DFT results

| Crystal | Symmetry | Functional | Volume [Å³ per atom] | experiment |
|---|---|---|---|---|
| La₃NbO₇ | Cmcm, No. 63 | r2SCAN meta-GGA | 15.0 | volume = 15.01 Å³/atom (diffraction) |
| AlAs₃Ga₃N | Pmm2, No. 25 | HISS | 19.1 | - |